Calculated properties

r²SCAN gives tetragonal Li2PtGa (space group No. 131) a magnetic moment of 0.00 Bohr magnetons per atom.

r2SCAN+rVV10 predicts that monoclinic Sn4Br7Cl (space group No. 6) has a formation energy per atom of -0.87 eV per atom.

Boltzmann equation in PET-OMat (on a structure that the potential relaxed and DFT didn't) predicts that trigonal SrNiRh2O6 (space group No. 162) (temperature: 300) has a thermal-conductivity-weighted median phonon mean free path at 300 K from the BTE with a machine-learning interatomic potential of 6.4 nm.

a thermal average over PBEsol's bands (fitted to HSE06's, with spin-orbit coupling) gives 4H-plumbous iodide an electron conductivity effective mass (HSE06) of 0.417 mₑ.

r2SCAN+rVV10 predicts that trigonal SrMn2Sb2 (space group No. 164) has an effective mass of electrons of 0.78 mₑ.

r2SCAN, at 300 K with vibrations gives cubic TiWRe2 (space group No. 225) a phonon-corrected volume V at 300 K from the r2SCAN meta-GGA of 15.20 Å³/atom.

r²SCAN predicts that cubic YRh2In (space group No. 225) has a ρ(300 K) for 8 nm × 8 nm wire from r2SCAN of 54.3 micro-ohm cm.

r²SCAN gives tetragonal CuZn2 (space group No. 141) (spin polarisation off) an average volume per atom of 12.9 Å³/atom.

HSE06 predicts that hexagonal Sr3(BO3)P (space group No. 194) has a calculated minimum direct band gap of 3.16 eV.

r²SCAN predicts that Cd3Sc2Ge3O12 (space group Ia-3d) has an average volume per atom of 12.1 Å³/atom. Experimentally, Cd3Sc2Ge3O12 (Ia-3d) has a volume of 12.08 Å³/atom (diffraction).

r²SCAN gives orthorhombic Rb2Au3Tl (space group No. 51) a magnetic moment of 0.00 Bohr magnetons per atom.

r²SCAN predicts that hexagonal Ca3IrPt2Cd3 (space group No. 189) has a crystal density of 8.79 g/cm^3, a signed distance to the hull of all other phases (positive above) of 52 meV per atom, an energy of cohesion of 3.73 eV per atom and a density of states at the Fermi level of 0.27 per eV per atom.

r2SCAN+rVV10 predicts that CsSnF3 (space group Cmcm) has an average volume per atom of 22.8 Å³/atom. As measured, CsSnF3 (P21/c) has a volume of 22.72 Å³/atom (296 K, diffraction).

r2SCAN+rVV10 gives NaGaBrCl3 (space group Cm) a magnetic moment of 0.00 Bohr magnetons per atom.

r2SCAN+rVV10 gives tetragonal HgZnGeSe4 (space group No. 82) a magnetic moment of 0.00 Bohr magnetons per atom.

r²SCAN gives Na2TlBO3 (space group Pmmn) a formation energy per atom of -1.91 eV per atom.